DFT results

Crystal	Space group	System	Method	Remark	Result	measured
Al2Pt2Ir	No. 164	at p = 10 GPa	hybrid DFT (HSE06)	-	min. optical phonon freq. at Γ (imag. as negative) 137.7 cm^-1	-
CdBeSeTe	No. 9	-	SevenNet-0 (machine-learned potential)	-	mixing enthalpy with respect to I-42d Be2SeTe and I-42d Cd2SeTe 33.33 meV per atom	-
ZnCoLa	No. 187	lattice fixed to that of LaIrZn	hybrid DFT (HSE06)	doubtful: the cells may be in different spin or electronic states, so their differences needn't come from the stated change	min. optical phonon freq. at Γ (imag. as negative) -145.5 cm^-1	-
ordered W0.75Mo0.25	No. 166	-	PET-OMat-S (machine-learned potential)	-	maximum zone-centre vibrational frequency of the computational cell 222.9 cm^-1	-
AlS	P63/mmc	at 1.5 GPa	rVV10	-	min. optical phonon freq. at Γ (imag. as negative) 34.67 cm^-1	-
Cr2Ti	No. 227	-	DFT (r2SCAN)	-	unit-cell edge length a 6.823 angstrom; ρ_calc 6.351 g/cm3; average nearest-neighbor distance ⟨d_NN⟩ 2.551 angstrom; shortest Cr–X distance (X in the first shell) 2.412 angstrom; longest Cr–neighbour distance in the first coordination sphere 2.412 angstrom	a = 6.943 Å
Sn3HfO8	No. 21	-	ωB97X	-	theoretical E_gap 9.17 eV	-
ordered Zr0.5Ti0.5NbN2	No. 47	-	DFT-PBEsol	-	B_0 305 GPa	-
Ba2CaBr6	No. 166	-	rVV10	-	min. optical phonon freq. at Γ (imag. as negative) 22.18 cm^-1	-
AuIn2	Fm-3m	-0.75% uniaxial strain along [110]	hybrid DFT (HSE06)	-	theoretical E_gap 0.00 eV	unstrained AuIn2 (Fm-3m): band gap 0 eV (a metal, no gap)
TiMg4SiO8	No. 216	-	PBEsol+DMFT	-	largest long-lived d-shell local moment in the paramagnetic state 0.000 μB; maximum instantaneous local moment of a d shell 1.192 μB	-
calcium trisulfide	No. 41	-	PBEsol+D3(BJ)	-	heat of formation -1.33 eV per atom	-
PtCaAs	No. 187	lattice fixed to that of LaPtAs	DFT-PBEsol	-	near-Fermi-level density of states (DOS, window half-width ≈ 0.2 eV) 0.460 states/eV per atom; mean Fermi velocity ⟨v_F⟩ 6.052 10⁵ m/s; directionally averaged bare plasma frequency 4.813 eV; ab-plane unscreened plasma frequency 5.298 eV; c-axis unscreened plasma energy 3.654 eV; directionally averaged resistivity–mean free path product 14.42 10⁻¹⁶ Ω m²	-
NbW5Ta2	I4/mmm	-	hybrid DFT (HSE06)	-	cell volume per atom 16.4 Å^3/atom	-
RhRuMo3Nb3	No. 25	-	hybrid DFT (HSE06)	-	theoretical E_gap 0.00 eV	-
rutile SnO2	P42/mnm	-	HISS	-	theoretical direct gap E_g,dir 4.389 eV	band gap 3.6 eV (0 K)
GeSi9C2	Pmm2	+2.4% uniaxial strain along [100]	PET-MAD-S 1.6 (machine-learned potential)	without LO-TO splitting	highest-frequency Γ mode without LO–TO splitting 649 cm^-1	-
V2ScN2	No. 71	-	MACE-MPA-0 (machine-learned potential)	-	heat of formation -1.23 eV per atom	-
TaWNb2C4	P3m1	-	SOGGA	-	cell volume per atom 11.0 Å^3/atom	-
ordered Hg0.2Zn0.8S0.2Te0.8	No. 160	uniaxial strain ∥ [1-100]: +1%, transverse dimensions constant	r²SCAN50+SOC	-	theoretical direct gap E_g,dir 2.674 eV; E(ε) − E(0) 0.773 meV per atom; uniaxial stress (tension positive) 0.885 GPa	-
ordered Mg0.5Cd0.5Se0.5Te0.5	No. 9	-	AM05+SOC	-	theoretical E_gap 1.24 eV	-
InBN2	No. 115	uniaxial strain ∥ [001]: +3%, transverse dimensions constant	DFT (r2SCAN)	-	E(ε) − E(0) 11.63 meV per atom; uniaxial stress (tension positive) 12.68 GPa	-
ordered Sc0.5In0.5WN3	No. 6	under biaxial strain of -3% in the (100) plane, other dimensions fixed	DFT-PBEsol	-	min. optical phonon freq. at Γ (imag. as negative) 43.55 cm^-1	-
ZnAuIrZr	No. 119	-	vdW-DF-cx	-	theoretical E_gap 0.00 eV	-
MnW2Se4Te2	No. 156	-	rVV10	not the ground state	cell volume per atom 23.2 Å^3/atom	-
AgFeSe2	I-42d	on the lattice of AgFeS2	DFT (r2SCAN)	-	theoretical E_gap 0.41 eV	unstrained AgFeSe2 (chalcopyrite, I-42d): band gap 0.23 eV
BaSe2S	No. 113	uniaxial strain ∥ [100]: -3%, transverse dimensions constant	PET-OMat-S (machine-learned potential)	without LO-TO splitting	highest-frequency Γ mode without LO–TO splitting 353 cm^-1	-
InPdAu4	No. 12	-	optB86b-vdW	doubtful: it includes the strain energy of another functional's geometry	heat of formation -0.16 eV per atom	-
ZnNiAs	No. 216	-	WC	-	near-Fermi-level density of states (DOS, window half-width ≈ 0.2 eV) 0.397 states/eV per atom; mean Fermi velocity ⟨v_F⟩ 7.251 10⁵ m/s	-
Sn3Pb7	No. 12	ε_biax = +2% in the (001) plane	hybrid DFT (HSE06)	-	cell volume per atom 30.6 Å^3/atom	-
ordered Mg0.5Cd0.25Zn0.25Se	No. 111	-	SevenNet-0 (machine-learned potential)	without LO-TO splitting	highest-frequency Γ mode without LO–TO splitting 261 cm^-1	-
Sn4Te5	No. 87	-	DFT-PBEsol	-	elastic stiffness constant C33 88.13 GPa; elastic stiffness constant C44 6.42 GPa; polycrystalline Poisson's ratio ν (Hill average) 0.335; longitudinal acoustic velocity (polycrystalline average) 2.844 km/s; polycrystalline transverse sound velocity 1.418 km/s; elastic-constant Debye temperature T_D 149.8 K	-